First-principles data

YNbO4 (yttrium niobium oxide) (No. 13), +0.75% biaxial strain in the (010) plane | PBE | computed minimum direct band gap 3.703 eV; vs experiment: unstrained YNbO4 (C2/c): optical gap 4.4 eV (luminescence excitation spectrum)
InGaAs2 (R-3m) | r2SCAN+SOC (remark: doubtful: it includes the strain energy of another functional's geometry) | formation energy -0.09 eV atom⁻¹
GeSn3S5Se3 (Pm) | PBE+D3(BJ) | a-axis lattice constant 6.355 angstrom | cell parameter along the b axis 3.677 angstrom | c lattice constant 11.68 angstrom | mass density 5.024 g/cc | average nearest-neighbour interatomic distance 2.561 angstrom | conventional unit cell angle β 90.21 °
Ge2Ga2Te5 (No. 164), +1.2% biaxial strain in the (0001) plane | rVV10 (remark: doubtful) | strain energy 1.894 meV atom⁻¹
GeC (No. 156) | WC (remark: doubtful: it includes the strain energy of another functional's geometry) | formation energy 0.42 eV atom⁻¹
Nb2Ti3W3N8 (P3m1), +2% biaxial strain in the (0001) plane | PBEsol | volume per atom 10.3 Å3/atom
purple plague (Al2Au) | PBEsol | lowest optical phonon frequency at Γ (imaginary shown as negative) 230.3 1/cm
CrMnO4 (chromium manganese oxide) (No. 11), -1.6% uniaxial strain along [001] | MACE-MPA-0 (machine-learned potential) | strain energy 1.208 meV atom⁻¹ | stress along the uniaxial loading direction (positive for tension) -2.117 GPa
intermetallic Ir2PtCuAl8 (No. 21) | MACE-MPA-0 (machine-learned potential) | Voigt–Reuss–Hill shear modulus 53.62 GPa | Hill Young's modulus EH 143.2 GPa | Poisson's ratio νH in the Hill approximation 0.335 | speed of sound (longitudinal, polycrystalline) 5.353 km/s | speed of sound (shear waves, polycrystal) 2.664 km/s | θD from elastic constants 355.2 K
AgIn (P3m1) | SCAN (remark: doubtful: the k-mesh, or the interpolation on it, may be too coarse) | mean density of states in a window of roughly ±0.2 eV centred on EF 0.318 states/eV per atom
HfZrTi2O8 (hafnium zirconium titanium oxide) (No. 6) | HSE06+D3(BJ) | computed minimum direct band gap 4.739 eV
intermetallic GaPt7 (No. 225) | PBEsol | mean density of states in a window of roughly ±0.2 eV centred on EF 1.133 states/eV per atom
ordered Ga2Se1.5Te1.5 (No. 12) | PET-OMAD-S (machine-learned potential) (remark: doubtful: it includes the strain energy of another functional's geometry) | formation energy -0.27 eV atom⁻¹
SnSi5 (tin silicide) (No. 156), -1.2% biaxial strain in the (0001) plane | LDA | volume per atom 21.2 Å3/atom
In2Ga2Sb3P (R3m), +4.5% uniaxial strain along [11-20] | PBE (remark: doubtful) | strain energy 9.115 meV atom⁻¹
Hf3ZrO8 (P-42m), -1% biaxial strain in the (001) plane | PBEsol (remark: without LO-TO splitting) | highest Γ-point phonon frequency 735 1/cm
RbCuTiN2 (rubidium copper titanium nitride) (No. 115) | PBE (remark: doubtful: it includes the strain energy of another functional's geometry) | formation energy -0.48 eV atom⁻¹
Cu2GaAlO4 (copper gallium aluminum oxide) (No. 12) | MACE-MPA-0 (machine-learned potential) | formation energy -1.82 eV atom⁻¹
L10 PtZn (P4/mmm), -0.5% biaxial strain in the (001) plane | SevenNet-l3i5 (machine-learned potential) | lowest optical phonon frequency at Γ (imaginary shown as negative) 135.9 1/cm
B33 CuZr, +1.5% biaxial strain in the (100) plane | rev-vdW-DF2 | computed band gap Eg 0.00 eV
CrTiCN (No. 123) | LDA | mean density of states in a window of roughly ±0.2 eV centred on EF 0.712 states/eV per atom | Fermi-surface average of vF 3.162 10⁵ m/s | highest spin moment of any atom 0.000 Bohr magnetons
K2PdCl4 (P4/mmm) | r2SCAN+rVV10 | volume per atom 28.1 Å3/atom; vs experiment: volume 28.77 Å³/atom (diffraction)
NbW6 (C2/m), +3% biaxial strain in the (001) plane | WC | mean density of states in a window of roughly ±0.2 eV centred on EF 0.387 states/eV per atom
Zr4SSe6Te (P3m1), -1% biaxial strain in the (0001) plane | PBE+D3(BJ) | computed band gap Eg 0.00 eV